First-principles data

Task: estimate the HSE result for ZnBiO2I (I4mm).
Answer: theoretical minimum direct band gap 2.859 eV

Q: What does GGA-PBEsol give for CsKZn2P2 (P-3m1)?
A: The m_h* (harmonic average over directions) is 0.193 m₀, the Voigt–Reuss–Hill shear modulus is 27.97 GPa, the VRH Young's modulus is 68.17 GPa, the elastic tensor component C11 is 112.6 GPa and the elastic tensor component C12 is 32.01 GPa.

Task: estimate the PET-OMat-S (machine-learned potential) result for Mg2Cd2Se3S (Pmm2).
Answer: average volume per atom 22 A^3/atom

Task: estimate the AM05 result for SrAgLiGe2 (I-4m2).
Answer: theoretical band gap 0.0 eV

Q: What does GGA-PBEsol give for MgCd2Se2Te (Imm2)?
A: The average volume per atom is 30 A^3/atom.

Task: estimate the MACE-MPA-0 (machine-learned potential) result for SrAgBi (I41md).
Answer: lowest q = 0 optical phonon frequency ν_opt (minus sign if imaginary) 29.95 1/cm

Q: What does HISS give for In7NP3As3 (R3m)?
A: The average volume per atom is 25 A^3/atom.

Q: What does Stillinger-Weber (force field) give for cadmium mercury zinc telluride (CdHgZn5Te7) (R3m)?
A: The Voigt–Reuss–Hill shear modulus is 19.44 GPa, the VRH Young's modulus is 51.59 GPa, the elastic tensor component C11 is 82.06 GPa, the elastic tensor component C12 is 38.09 GPa, the elastic tensor component C13 is 33.22 GPa and the elastic tensor component C33 is 75.01 GPa.

Task: estimate the r²SCAN result for potassium zinc fluoride (K3Zn2F7) (I4/mmm).
Answer: average volume per atom 14 A^3/atom
When it is measured, the volume is 14.54 Å³/atom (diffraction).

Q: What does PET-OMAD-S (machine-learned potential) give for Ag5Al intermetallic (P4/mmm) (uniaxial strain ∥ [100]: +1.5%)?
A: The average volume per atom is 16 A^3/atom.

Task: estimate the r²SCAN+D3(BJ)+SOC result for BiSAt (P21/m).
Answer: formation energy from the elements -0.3 eV per atom

Q: What does r²SCANh give for InGa3PAs3 (R3m) (uniaxial strain ∥ [1-100]: +3%)?
A: The theoretical band gap is 0.8 eV.

Q: What does HSE give for Ir5Al4Ge (P4/mmm) (remark: doubtful)?
A: The DOS near E_F (about ±0.2 eV) is 0.187 states/eV per atom.

Q: What does LDA give for lithium zinc silicide (Li2ZnSi) (F-43m)?
A: The formation energy from the elements is -0.3 eV per atom.

Task: estimate the GGA-PBEsol result for AlGa3C2O2 (Fmm2) (remark: doubtful).
Answer: total (electronic + ionic) dielectric constant 14

Task: estimate the r²SCAN result for wurtzite magnesium telluride (P6_3mc) (at 3 GPa).
Answer: average volume per atom 31 A^3/atom
Experiment gives MgTe (P63mc) at ambient pressure a volume of 33.00 Å³/atom (diffraction).